{"formula": "LaSi2 (lanthanum disilicide)", "sg": "P4_132", "xc": "DFT-PBEsol", "calculated E_gap [eV]": 0.00, "measured": "LaSi2 (I41/amd): band gap 0 eV (a metal, no gap)"}